Computed values

2H-TaS₂; r2SCAN+D3(BJ); volume 19.2 Å3/atom; vs measured: volume 19.18 Å³/atom (diffraction)
tetragonal ordered SrZr₀.₅Ti₀.₅O₃ in P4/mmm, same cell size and shape as Ca₂ZrTiO₆; r2SCAN meta-GGA (remark: doubtful); reciprocal of the direction-averaged inverse hole effective mass 1.248 mₑ
monoclinic BaYLiS₃ in P2₁/m; r2SCAN meta-GGA; conduction-band effective mass 0.48 mₑ
InYTe2 in Cccm; GGA-PBEsol; volume 29.0 Å3/atom